At the PET-OMat-S (machine-learned potential) level, LaCu2In (Fm-3m) (-4.5% uniaxial strain along [111], other dimensions held) shows an E_strained − E_unstrained of 15.14 meV/atom and a σ_uniaxial (tensile > 0) of -5.984 GPa.
At the GFN1-xTB (tight binding) level, wurtzite GaAs (P6₃mc) (remark: without LO-TO splitting) shows a maximum zone-center phonon frequency (no LO-TO splitting) of 216 1/cm. As measured, GaAs (P63mc) has a highest zone-centre phonon of 267 cm⁻¹ (nanostructure, Raman scattering at room temperature).
At the optB88-vdW level, 2H-WTe₂ shows a Voigt–Reuss–Hill shear modulus of 26.47 GPa, an E_VRH of 64.18 GPa, a c11 of 124.1 GPa, a c12 of 28.57 GPa and a c13 of 10.64 GPa. In the lab, WTe2 (Pmn21) shows a Young's modulus of 149.1 GPa (monolayer).
According to MACE-MPA-0 (machine-learned potential), Ge (P43212) has a ΔE (vs. P63/mmc phase) of 152.0 meV/atom.
At the GLLB-SC level, Na₂GeO₃ (Cmc2₁) shows a me* of 0.55 mₑ.
At the DFT-r2SCAN level, PbSrPt₂O₆ (P6̄m2) shows an a of 5.443 Å, a c lattice constant of 5.551 Å, a D_calc of 9.107 g/cm3 and a mean nearest-neighbor separation of 2.172 Å.
At the LDA+SOC level, SnGeTe₄ (Cmc2₁) ((010) biaxial strain, ε = +1.5%) shows a density of electronic states g(E) within roughly 0.4 eV on either side of the Fermi level of 0.468 states/eV per atom.
At the DFT-PBE level, Ta2WCN2 (Amm2) (+3% uniaxial strain along [010]) shows a density of electronic states g(E) within roughly 0.2 eV on either side of the Fermi level of 0.155 states/eV per atom, an E_strained − E_unstrained of 12.99 meV/atom and a σ_uniaxial (tensile > 0) of 11.95 GPa.